Simulation summary

- LuCuOTe [P4/nmm]: HISS volume 18.1 Å^3/atom
- RuSrBa2O6 [#87], -0.5% biaxial strain in the (001) plane: DFT-HSE06 (remark: not the ground state; doubtful) computed bandgap 0.70 eV
- AlGaZnS2O2 [#5], +2% biaxial strain in the (001) plane, other dimensions held: B1WC computed bandgap 2.54 eV
- BiSeCl (bismuth selenide chloride) [#186], on the lattice of BiTeCl: HSE06@PBE computed minimum direct band gap 1.892 eV
- Cd3BeTe4 [#121]: DFT-PBEsol ΔHf -0.36 eV per atom
- chalcopyrite MgSiAs2 [I-42d], -1.5% biaxial strain in the (001) plane: SevenNet-l3i5+D3(BJ) (machine-learned potential) strain energy per atom 1.795 meV atom⁻¹, average in-plane normal stress (+ tensile, − compressive) -0.826 GPa
- SnBi2Se2Te2 [R3m], +1.6% biaxial strain in the (0001) plane, other dimensions held: r2SCAN+rVV10 (remark: without LO-TO splitting) highest optical phonon frequency at Γ 164 1/cm
- La2Ir3Ga [R-3m]: DFT-r2SCAN phonon resistivity ρph perpendicular to c at T = 300 K 33.04 μΩ-cm, phonon contribution to the c-axis resistivity at 300 K 32.92 μΩ-cm, total EPC strength λ 0.379, electronic mean free path ℓ at 300 K 6.381 nm
- Cu3Ni2Sr [#191], on the lattice of SrNi2Zn3: DFT-r2SCAN in-plane ρλ product 15.12 10⁻¹⁶ Ω m², c-axis resistivity–mean free path product 13.82 10⁻¹⁶ Ω m²
- PtTe5 [P2/m], +2.25% shear strain between [010] and [100]: PET-OMat-S (machine-learned potential) strain energy per atom 1.327 meV atom⁻¹, τ_shear 0.632 GPa
- Al3PAsSb [#20]: r2SCAN+D3(BJ) (remark: doubtful: it includes the strain energy of another functional's geometry) ΔHf -0.48 eV per atom
- AlCd2PO2 [#36]: DFT-r2SCAN ΔHf -1.30 eV per atom
- La2Co4Sb3As [Amm2]: DFT-PBEsol volume 19.0 Å^3/atom
- Ir3Cu [Pmmm]: DFT-r2SCAN softest optical mode frequency at q = 0 (negative if unstable) 115.9 1/cm, total EPC strength λ 0.361, electronic mean free path ℓ at 300 K 6.431 nm
- GaInCu2Se4 [#121]: DFT-r2SCAN (remark: without LO-TO splitting) highest optical phonon frequency at Γ 251 1/cm
- AuTiB [#164]: MACE-MPA-0 (machine-learned potential) GH 32.06 GPa, E_VRH 84.73 GPa, elastic stiffness coefficient c11 220.6 GPa, elastic stiffness coefficient c12 71.76 GPa, elastic stiffness coefficient c13 37.88 GPa, elastic stiffness coefficient c33 78.61 GPa
- HfCu2BaS4 [#23], on the lattice of BaCu2HfSe4: DFT-PBEsol softest optical mode frequency at q = 0 (negative if unstable) 16.99 1/cm, mean electronic dielectric constant ε∞ 6.059, orientationally averaged refractive index in the long-wavelength limit 2.462
- Mn (elemental manganese) [#166], at 10 GPa: DFT-r2SCAN softest optical mode frequency at q = 0 (negative if unstable) 122.5 1/cm
- RbTaSe2 [P-6m2]: SCAN (remark: doubtful) conduction-band effective mass 0.58 mₑ
- NiCu2SiO4 [#10], +1.6% uniaxial strain along [001]: DFT-r2SCAN total magnetic moment per atom 0.25 Bohr magnetons per atom
- Zr2Co [I4/mcm]: mBEEF volume 18.1 Å^3/atom [measured: volume 18.62 Å³/atom (diffraction)]
- Cd2Cs [#74]: PET-OMat-S (machine-learned potential) ΔHf -0.07 eV per atom
- LiAgAl2Te4 [I-4]: DFT-r2SCAN εs 8.5
- W3Ta [Ama2]: TPSS (remark: doubtful) density of states N(E) averaged over approximately EF ± 0.2 eV 0.661 states/eV per atom
- CeCoIrGe2 [I-4m2]: PET-OMat-S (machine-learned potential) softest optical mode frequency at q = 0 (negative if unstable) 106.3 1/cm
- Sb2Se2Te [#166], at 1.5 GPa: DFT (LDA) computed bandgap 0.15 eV
- W3Hf3Ge2Si [#189]: rev-vdW-DF2 (remark: doubtful: it includes the strain energy of another functional's geometry) ΔHf -0.41 eV per atom
- Cu2SiSe3 [#36]: B3LYP computed bandgap 1.78 eV
- white tin (elemental tin), +1% uniaxial strain along [001]: LDA+SOC volume 26.3 Å^3/atom [measured: unstrained Sn (I41/amd): volume 27.05 Å³/atom (diffraction)]
- Pt3Rh2La [#65]: DFT (LDA) volume 17.4 Å^3/atom
- GaAlCuS3Br [#8]: DFT-r2SCAN ΔHf -0.96 eV per atom
- In3P2N [P3m1]: DFT-r2SCAN softest optical mode frequency at q = 0 (negative if unstable) 46.75 1/cm